Simulation summary

spinel zinc gallate by PBEsol (remark: without LO-TO splitting) → ω_max(Γ) 682 cm⁻¹; vs measured: highest zone-centre phonon 714 cm⁻¹ (Raman)
FeMg₃Te₄ [P-4m2], +3.6% biaxial strain in the (110) plane, other dimensions held by LDA (remark: doubtful) → near-Fermi-level density of states (DOS, window half-width ≈ 0.4 eV) 0.425 states/eV per atom, E_strained − E_unstrained 20.39 meV atom⁻¹
zinc-blende magnesium oxide by PBEsol → E_form -2.64 eV/atom; vs measured: MgO (Fm-3m): formation enthalpy -601.6 kJ/mol
Co2RuNi [Cmmm] by PBE → net spin moment 0.85 μB per atom